Formula; Space group; Case; Method; Remark; Result; experiment
ZrTi2MoSi8; C222, no. 21; -; RPBE; -; density of states within about 0.4 eV of the Fermi level 0.347 states/eV per atom; -
Ta2WCo9; R3m; +0.75% uniaxial strain along [0001]; PBEsol; -; "density of states within about 0.4 eV of the Fermi level 0.982 states/eV per atom; energy relative to the unstrained cell 0.886 meV/atom; uniaxial stress, positive in tension 3.400 GPa"; -
PdNi; P-6m2, no. 187; spins ferromagnetic; PBE; -; "density of states within about 0.4 eV of the Fermi level 1.645 states/eV per atom; spin polarisation near the Fermi level -69.36 %; largest spin moment on one atom 0.847 μB"; -
Mn3IrN; P-4m2, no. 115; -1.6% uniaxial strain along [100]; PBE; -; "density of states within about 0.4 eV of the Fermi level 0.647 states/eV per atom; largest spin moment on one atom 2.710 μB; energy relative to the unstrained cell 3.082 meV/atom; uniaxial stress, positive in tension -5.210 GPa"; -
TaWSe4; Pmmn, no. 59; -; PBE+D3(BJ); doubtful; density of states within about 0.4 eV of the Fermi level 0.450 states/eV per atom; -
HfNb3O8; Immm, no. 71; -; r2SCAN; -; density of states within about 0.4 eV of the Fermi level 0.429 states/eV per atom; -
TiCo6Ge6; P6/mmm, no. 191; +1% biaxial strain in the (11-20) plane; LDA; -; density of states within about 0.4 eV of the Fermi level 0.842 states/eV per atom; -
Mg2Pt; P6222; +2% biaxial strain in the (10-10) plane; PBEsol; -; "density of states within about 0.4 eV of the Fermi level 0.361 states/eV per atom; energy relative to the unstrained cell 7.043 meV/atom; mean in-plane stress, positive in tension 2.994 GPa"; -
Au3Cu5Sb8; P-3m1; -; PBEsol; -; density of states within about 0.4 eV of the Fermi level 0.426 states/eV per atom; -
TaNb2V3N6; Pm, no. 6; -; PBEsol; -; density of states within about 0.4 eV of the Fermi level 0.179 states/eV per atom; -
Nb3CN2; Pmmn, no. 59; -1% biaxial strain in the (001) plane; PBE; -; "density of states within about 0.4 eV of the Fermi level 0.453 states/eV per atom; energy relative to the unstrained cell 3.616 meV/atom; mean in-plane stress, positive in tension -5.508 GPa"; -
Au4In7Sn; P-43m, no. 215; -; r2SCAN+D3(BJ); -; density of states within about 0.4 eV of the Fermi level 0.334 states/eV per atom; -
TiMo2ReS8; P3m1, no. 156; +3% biaxial strain in the (0001) plane; PBE+D3(BJ); doubtful; "density of states within about 0.4 eV of the Fermi level 0.294 states/eV per atom; spin polarisation near the Fermi level 6.55 %"; -
NbWV2Se8; P3m1, no. 156; at 6 GPa; PBE+D3(BJ); -; "density of states within about 0.4 eV of the Fermi level 0.456 states/eV per atom; spin polarisation near the Fermi level -14.16 %; largest spin moment on one atom 0.769 μB"; -
Ti3Ta5C4; P3m1, no. 156; -; PBE; doubtful: the average over energy may be far from the value at the Fermi level itself, and can even change the other way; density of states within about 0.4 eV of the Fermi level 0.617 states/eV per atom; -
Hf2Zr2TiS10; R-3m, no. 166; -; PBEsol; -; density of states within about 0.4 eV of the Fermi level 0.305 states/eV per atom; -
InAg7O4; C2/m, no. 12; -; r2SCAN+rVV10; -; density of states within about 0.4 eV of the Fermi level 0.072 states/eV per atom; -
PtNi4CuAl6; Pm; +1% uniaxial strain along [010]; AM05; -; density of states within about 0.4 eV of the Fermi level 0.330 states/eV per atom; -
NiMn; P4/mmm; +1.5% uniaxial strain along [001]; r2SCAN; doubtful; density of states within about 0.4 eV of the Fermi level 0.680 states/eV per atom; -
CuO; P63/mmc, no. 194; +2% biaxial strain in the (0001) plane; LDA; doubtful: it relaxed to a cell whose proportions differ from the given one's by over 8%; "density of states within about 0.4 eV of the Fermi level 1.009 states/eV per atom; energy relative to the unstrained cell 12.51 meV/atom; mean in-plane stress, positive in tension 8.312 GPa"; -
PbHf3Se8; Cmmm, no. 65; -0.75% uniaxial strain along [010]; PBEsol; -; "density of states within about 0.4 eV of the Fermi level 0.426 states/eV per atom; energy relative to the unstrained cell 0.505 meV/atom; uniaxial stress, positive in tension -0.752 GPa"; -
ordered Ta0.25Nb0.75S2; Cmmm, no. 65; -; r2SCAN; -; density of states within about 0.4 eV of the Fermi level 0.528 states/eV per atom; -
Mo2CrN3; Cmc21, no. 36; +2.4% biaxial strain in the (001) plane; LDA; -; density of states within about 0.4 eV of the Fermi level 0.645 states/eV per atom; -
ordered W0.75Mo0.25Si2; P2/m, no. 10; -1.2% biaxial strain in the (010) plane; PBEsol; -; "density of states within about 0.4 eV of the Fermi level 0.111 states/eV per atom; energy relative to the unstrained cell 7.341 meV/atom; mean in-plane stress, positive in tension -7.567 GPa"; -
NbTi2Mo3N6; P3m1, no. 156; at 5 GPa; r2SCAN; -; density of states within about 0.4 eV of the Fermi level 0.489 states/eV per atom; -
Sn2Si4C3Ge3; P3m1, no. 156; -; rev-vdW-DF2; -; density of states within about 0.4 eV of the Fermi level 0.266 states/eV per atom; -
rhombohedral Sb; -; -; WC; doubtful; density of states within about 0.4 eV of the Fermi level 0.196 states/eV per atom; -
YFe3; R-3m; -; r2SCAN; -; "density of states within about 0.4 eV of the Fermi level 0.692 states/eV per atom; spin polarisation near the Fermi level -48.90 %; largest spin moment on one atom 2.568 μB"; ordered moment 1.77 μB (polycrystal, for Fe, 2 K, mean over Fe sites)
Nb3WO8; Cmmm; +0.75% biaxial strain in the (100) plane; SCAN; -; density of states within about 0.4 eV of the Fermi level 0.408 states/eV per atom; -
TiTa2NbAl12; Pmmm, no. 47; +6.75% shear strain between [010] and [001]; rSCAN; -; density of states within about 0.4 eV of the Fermi level 0.234 states/eV per atom; -
Ta3Nb3C2As4; P-3m1; -; PBEsol; -; density of states within about 0.4 eV of the Fermi level 0.705 states/eV per atom; -
WRu3O8; C2/m, no. 12; -4.5% biaxial strain in the (010) plane; r2SCAN; -; density of states within about 0.4 eV of the Fermi level 0.546 states/eV per atom; -